How well do first-principles methods describe C14H8N2 (P21/c)?

Volume. In the lab it is 10.44 Å³/atom (296 K, diffraction) and 9.84 Å³/atom (150 K, diffraction). Calculations give 9.3 Å³/atom with r2SCAN+rVV10.